Cd3CuO8Zn4 (#8) by DFT-HSE06 → net spin moment 0.06 μB per atom
K2Mn3O14Si5 (#2) by DFT-r2SCAN → highest spin magnetic moment among all atomic sites 4.490 Bohr magnetons
niobium pentoxide (#55), -0.5% [010] uniaxial strain by DFT-r2SCAN → calculated bandgap energy 3.03 eV [experiment: unstrained Nb2O5 (amorphous): band gap 3.4 eV]
sodium indate (#166), under biaxial strain of +1.6% in the (0001) plane by DFT-PBEsol → energy relative to the unstrained structure 4.893 meV atom⁻¹, ⟨σ∥⟩ (tension positive) 4.080 GPa
KO12P3Sn4 (#161) by SevenNet-l3i5 (machine-learned potential) (remark: doubtful: this method may have relaxed the cell to another structure than the given one) → cell volume per atom 18.5 Å^3/atom [experiment: volume 16.74 Å³/atom (293 K, diffraction)]
Ba2Cl2Cu3O4 (#139), +1.5% [001]/[100] shear strain by PET-OMAD-S (machine-learned potential) → energy relative to the unstrained structure 0.173 meV atom⁻¹, shearing stress 0.205 GPa
Bi2Cl8Hg3S2 (#12), -3% (001) biaxial strain, out-of-plane dimension fixed by GLLB-SC → calculated bandgap energy 5.01 eV [experiment: unstrained Bi2Cl8Hg3S2 (C2/m): band gap 3.26 eV (optical measurement)]
CuN2RbSc (#115), +1.8% [100]/[001] shear strain by DFT-PBE → average DOS within approximately ±0.2 eV of the Fermi level 0.523 states/eV per atom, spin polarization near EF 22.74 %, highest spin magnetic moment among all atomic sites 0.222 Bohr magnetons, energy relative to the unstrained structure 0.035 meV atom⁻¹, shearing stress 0.033 GPa
MoReTe4 (#164) by DFT-PBE → net spin moment 0.12 μB per atom
Hf2O8SiSn (#119) by DFT-HSE06 → calculated minimum direct band gap 5.315 eV
MoSeTe (#186) by PBE+D3(BJ) (remark: doubtful) → average ε∞ 16.55, orientationally averaged refractive index in the long-wavelength limit 4.069
ordered Ge0.625Si0.375 (#156) by MACE-MPA-0 (machine-learned potential) → cell volume per atom 22.2 Å^3/atom
NiMo2 (Fm-3m) by PET-OMat-S (machine-learned potential) → E_form 0.67 eV atom⁻¹
Al4GaInN6 (#156) by PET-OMat-S (machine-learned potential) → bulk modulus B0 171 GPa
antimony trisulfide (#12) by PBE+D3(BJ) → a-axis length 14.04 Å, unit-cell edge length b 3.799 Å, lattice parameter c 9.007 Å, density 4.719 g/cm³, average nearest-neighbor distance ⟨dNN⟩ 2.513 Å, angle between the a and c axes of the conventional cell 95.65 deg [experiment: Sb2S3 (Pnma): density 4.64 g/cm³ (288 to 298 K)]
HfNbO6Pb2 (#123), -2% [100] uniaxial strain by DFT-PBE → cell volume per atom 14.0 Å^3/atom
Hg5SSe2Te2 (Imm2), on the lattice of Cd5SSe2Te2 by PBE0 (remark: doubtful: the k-points may have missed a band edge, or a crossing of bands) → calculated minimum direct band gap 0.223 eV
nickel germanide (#221) by DFT-PBE → average DOS within approximately ±0.2 eV of the Fermi level 0.482 states/eV per atom, average electron speed at the Fermi level 6.656 10⁵ m/s
ordered Sn0.25Si0.75O2 (#160), 1.5 GPa by HSE06@PBE → calculated minimum direct band gap 5.017 eV
NaS3Sb (#161) by SevenNet-0+D3(BJ) (machine-learned potential) → lowest zone-centre optic mode frequency (negative when imaginary) 62.23 cm-1
ordered Sc0.5In0.5N (#166) by optB88-vdW → average electron effective mass 0.73 m0
Ag2BrCl2Li (#156), under biaxial strain of +3% in the (0001) plane by DFT-PBEsol → calculated minimum direct band gap 1.637 eV
CaGa5 (#216), 2 GPa by DFT-PBE → density of states at the Fermi level 0.596 states/eV per atom
Al3B5N4P4 (#8), -1.5% [100] uniaxial strain by PBE+D3(BJ) → a-axis length 12.20 Å, unit-cell edge length b 2.808 Å, lattice parameter c 11.15 Å, density 2.828 g/cm³, average nearest-neighbor distance ⟨dNN⟩ 1.709 Å, shortest Al nearest-neighbour distance 1.874 Å
chalcopyrite magnesium silicon nitride, 5 GPa by LAK → cell volume per atom 10.3 Å^3/atom
MoS4V (#187) by rev-vdW-DF2 → calculated bandgap energy 0.00 eV
SrAl2PbO6 (P4/mmm) by DFT-r2SCAN → average DOS within approximately ±0.2 eV of the Fermi level 0.505 states/eV per atom
TaN (P63/mmc) by DFT-PBEsol (remark: without LO-TO splitting) → maximum zone-center phonon frequency (no LO-TO splitting) 679 cm-1
BaHgSe2 (R-3m) by DFT-PBEsol (remark: without LO-TO splitting) → maximum zone-center phonon frequency (no LO-TO splitting) 255 cm-1
LaRh3Si2 (#191) by DFT (LDA) → calculated bandgap energy 0.00 eV [experiment: LaRh3Si2 (Imma): band gap 0 eV (a metal, no gap)]
CdMgO3Zn (#164), under biaxial strain of -2% in the (11-20) plane by SevenNet-l3i5 (machine-learned potential) → cell volume per atom 10.9 Å^3/atom
ordered Ga0.5Al0.5As (#31) by SevenNet-l3i5 (machine-learned potential) → cell volume per atom 23.8 Å^3/atom